DFT results

monoclinic RuO2 in #12 / SevenNet-0 (machine-learned potential) / atomic volume 11.5 A^3/atom [observed: RuO2 (P42/mnm): volume = 10.46 Å³/atom (diffraction)]